{"compound": "AlSbSe3", "space_group": "Cmc21", "method": "r2SCAN", "optical dielectric constant calculated with r2SCAN": 8.32}
{"compound": "InBr (indium monobromide)", "space_group": "Fm-3m, #225", "method": "r2SCAN", "atomic volume [Å^3/atom]": 36.4, "expt.": "InBr (Cmcm): volume = 32.67 Å³/atom (diffraction)"}
{"compound": "Th2Sb2AsS", "space_group": "P4mm, #99", "method": "r²SCAN+rVV10", "atomic volume [Å^3/atom]": 25.7}
{"compound": "K2AuSb", "space_group": "R3m", "method": "r²SCAN+rVV10", "net spin moment [μ_B/atom]": 0.00}